DFT results

Na4BaP2 (space group R-3m); r2SCAN+rVV10; calculated density 2.77 g/cm³; E_hull (compound itself excluded from the hull) 19 meV atom⁻¹; cohesive energy 2.65 eV per atom
Ba(OH)2·H2O (space group Pmc21); DFT-r2SCAN; volume 11 Å^3/atom
LaPtSi (space group Imm2); DFT-r2SCAN; formation energy from the elements -1.2 eV per atom
GeF2 (space group P41212); r2SCAN+rVV10; volume 16 Å^3/atom; vs measured: GeF2 (P212121): volume = 16.73 Å³/atom (diffraction)
K2Cr2O5 (space group C2/m); r2SCAN+U; site magnetic moment (max.) 1.49 μ_B; magnetisation μ_0M 0.00 T; energy gain of the FM state over the most stable alternative spin configuration -47 meV per magnetic atom
ordered CdTe0.6Se0.4 (space group R3m); DFT-HSE06; calculated band-gap energy 1.1 eV; vs measured: CdTe0.6Se0.4 (alloy): band gap = 1.32 eV (minimum of gap versus composition)
MnFeVO6 (space group P-42_1m); r2SCAN+U; net spin moment 0.0 μB per atom
AgScS2 (space group R3m); DFT-r2SCAN; r2SCAN-calculated ε_inf 7.44